C6H12Se2 [#2]
functional: M08-HX
computed band gap: 5.1 eV

fcc Fe, uniaxial strain ε = -0.5% along [110]
functional: r²SCAN
volume: 12 Å³ per atom
experimental value: unstrained Fe (Fm-3m): volume 11.58 Å³/atom (diffraction)

CdSe [R-3m]
functional: LDA
mean electron effective mass: 0.11 electron masses
experimental value: CdSe (phase not stated): electron mass 0.13 m_e (4 K)

Os2SSb2Te [#2], uniaxial strain ε = -2.4% along [010]
functional: r²SCAN
lattice constant a: 6.418 Å
lattice constant b: 6.321 Å
lattice constant c: 6.509 Å
density: 10.63 g/cm³
mean distance to the nearest neighbour: 2.501 Å
shortest distance from Os to its first shell of neighbours: 2.360 Å